| crystal | space group | case | theory | remark | computed E_gap [eV] | lab value |
|---|---|---|---|---|---|---|
| cadmium beryllium sulfide CdBeS₂ | I-42d, no. 122 | - | hybrid DFT (HSE06) | - | 3.6 | - |
| LiTcO₄·3H₂O | P6₃mc, no. 186 | - | r²SCAN+rVV10 | - | 3.9 | - |
| cubic strontium dichloride | - | - | hybrid DFT (HSE06) | - | 6.7 | band gap = 7.5 eV (Cl K and L2) |
| CdZrF6 | Fm-3m | - | hybrid DFT (HSE06) | - | 8.2 | - |
| BaCoTeO₆ | P312, no. 149 | - | hybrid DFT (HSE06) | - | 3.1 | - |
| yttrium bismuth oxide YBiO₄ | P2/c, no. 13 | - | DFT (r2SCAN) | - | 1.1 | - |
| OsBr2F2 | Cmmm | - | hybrid DFT (HSE06) | - | 2.5 | - |
| NdSb3Te6 | P21/m | - | hybrid DFT (HSE06) | 4f levels left out | 0.8 | - |
| Sr₂OI₂ | Ibam, no. 72 | - | DFT (r2SCAN) | - | 3.8 | - |
| Na2Mn2S3 | C2/c | - | hybrid DFT (HSE06) | - | 3.5 | - |
| cristobalite-like boron orthophosphate | - | - | hybrid DFT (HSE06) | - | 9.5 | - |
| P4O6S4 | I-4c2 | - | DD-r²SCANH | - | 6.9 | - |
| Li₄Ca₃Si₂N₆ | C2/m, no. 12 | - | hybrid DFT (HSE06) | - | 3.5 | - |
| Rb₃BS₃ | P2₁/c, no. 14 | - | hybrid DFT (HSE06) | - | 3.7 | - |
| BGGS (BaGa₂GeS₆) | P1, no. 1 | - | hybrid DFT (HSE06) | - | 3.9 | BaGa2GeS6 (trigonal, R3): band gap = 3.26 eV |
| CdAs2 | I4122 | - | hybrid DFT (HSE06) | - | 0.9 | band gap = 1.0 eV (tetragonal) |
| hexagonal dilithium peroxide | P6₃/mmc, no. 194 | - | hybrid DFT (HSE06) | - | 4.4 | optical gap = 3.0 eV (powder, 295 K, UV/Vis diffuse reflectance) |
| copper zinc aluminum selenide CuZn₂AlSe₄ | I-42m, no. 121 | - | hybrid DFT (HSE06) | - | 2.2 | - |
| TiFe5 | P-3m1 | - | DFT (r2SCAN) | - | 0.0 | - |
| Tl₂BiSbTe₄ | P2/m, no. 10 | - | r²SCAN+rVV10 | - | 0.3 | - |
| SbAsS₃ | Pnma, no. 62 | - | G0W0 with spin-orbit coupling | - | 1.4 | SbAsS3 (amorphous): optical gap = 1.87 eV (film, 298 K, indirect allowed Tauc fit, after 532 nm laser illumination, optical transmission) |
| LaMg₃(CN₂)₂F₅ | Cm, no. 8 | - | hybrid DFT (HSE06) | - | 4.9 | - |
| sodium lanthanum platinum oxide Na₂La₂PtO₆ | C2, no. 5 | - | hybrid DFT (HSE06) | - | 3.8 | - |
| Er2S3 | Pnma | - | hybrid DFT (HSE06) | 4f levels left out | 1.4 | Er2S3 (monoclinic, P21/m): band gap = 2.58 eV (single crystal) |
| InGaSeS₂ | R3m, no. 160 | - | r²SCAN+rVV10 | - | 0.5 | - |
| Mn4Co5Ga | R-3m | - | DFT (r2SCAN) | - | 0.0 | - |
| ordered Cd₀.₁₂₅Zn₀.₈₇₅Se | F-43m, no. 216 | - | hybrid DFT (HSE06) | - | 2.1 | - |
| yttrium silver telluride YAgTe₂ | P-42₁m, no. 113 | - | hybrid DFT (HSE06) | - | 1.5 | - |
| anti-K2NiF4-type Ba₄Sb₂O | - | - | hybrid DFT (HSE06) | - | 1.2 | - |
| C₁₆H₁₅N₃ | P-1, no. 2 | - | hybrid DFT (HSE06) | - | 3.1 | - |
| potassium tin oxide KSnO₂ | P-1, no. 2 | - | hybrid DFT (HSE06) | - | 3.6 | - |
| half-Heusler VRuSb | - | start: r²SCAN | GW (G₀W₀@r²SCAN) | - | 0.4 | - |